Simulation summary

With PET-OMat-S (machine-learned potential), we obtain for LuSi2Y [Amm2] (remark: without LO-TO splitting) a highest-frequency Γ mode without LO–TO splitting of 341 cm-1.
With HSE, we obtain for Hf2ZrSiS8 [P-42m] a photon energy at which the absorption coefficient reaches 10 μm⁻¹ of 2.908 eV, a spectral reflectance at 589 nm of 29.18 %, a refractive index at 589 nm of 3.312, a k (589 nm) of 0.334, a refractive index at 193 nm of 2.293 and a k (193 nm) of 2.203.
Calculations on Al2Nb3 [P4/mbm] with r²SCAN yield a N(E) within ~0.2 eV of E_F of 0.372 states/eV per atom.
With GGA-PBEsol, we obtain for NiNb2O6 (nickel(II) niobate) [P42/mnm] a V/N of 11.1 A^3/atom. Experimentally, NiNb2O6 (Pbcn) has a volume of 11.09 Å³/atom (diffraction).